Simulation summary

r2SCAN gives rhombohedral Al3B4N7 in R3m (+1% uniaxial strain along [11-20]) a calculated smallest valence-to-conduction band gap at the same k-point of 4.654 eV.

PBEsol+DMFT predicts that hexagonal Co7Pd in P-6m2 has a maximum PM-phase persistent d-shell moment of 0.946 μB, a largest equal-time local magnetic moment of any d shell of 1.675 μB and a quasi-particle mass in units of the bare band mass of 2.455.

PET-OMat-S (machine-learned potential) predicts that tetragonal NbV4Pd5 in P4/mmm has a G_VRH of 89.43 GPa, an E_VRH of 231.1 GPa, a stiffness matrix element C11 of 375.7 GPa, a stiffness matrix element C12 of 74.93 GPa, a stiffness matrix element C13 of 110.7 GPa and a stiffness matrix element C33 of 324.1 GPa.

PET-OMat-S (machine-learned potential) gives HfZr7B4N4 in Cm a bulk modulus B_0 of 197 GPa.

TM gives orthorhombic Cs2Ca2H2Cl3F in Cmcm (remark: doubtful: it includes the strain energy of another functional's geometry) a relative energy vs. Fmmm ordering of -0.699 meV/atom.

r2SCAN+D3(BJ) gives trigonal HfW2O8 (hafnium tungstate) in P-3m1 an atomic volume of 16 Å^3/atom.

SevenNet-l3i5 (machine-learned potential) predicts that orthorhombic BaRu2Ge2 in Fddd (at 1.5 GPa) has an atomic volume of 22 Å^3/atom.

r2SCAN+D3(BJ) gives monoclinic BaAsTe2F in C2/m an average nearest-neighbor distance at the 4-coordinate As site of 2.845 Å.

r2SCAN+D3(BJ) predicts that C6Cl6 in P21/c (+1% biaxial strain in the (100) plane, other dimensions held) has a conduction-band effective mass of 0.81 mₑ.

HSE06 predicts that monoclinic Ca3V2O8 (calcium orthovanadate) in C2/m (-0.75% uniaxial strain along [010]) has a calculated smallest valence-to-conduction band gap at the same k-point of 5.231 eV. As measured, unstrained Ca3V2O8 (R3c) has an optical gap of 3.5 eV (fundamental absorption boundary, optical absorption).

PET-OMat-S (machine-learned potential) gives cubic LaIrSi in P2_13 (at 1 GPa) an atomic volume of 22 Å^3/atom. Experimentally, LaIrSi (P213) at ambient pressure has a volume of 21.47 Å³/atom (diffraction).

r2SCAN gives orthorhombic CsHg2InTe4 in I222 a cell parameter a of 7.381 Å, a lattice parameter b of 9.235 Å, a cell parameter along the c axis of 9.844 Å, a volumetric mass density of 5.738 g/cm³ and an average nearest-neighbor distance of 2.847 Å.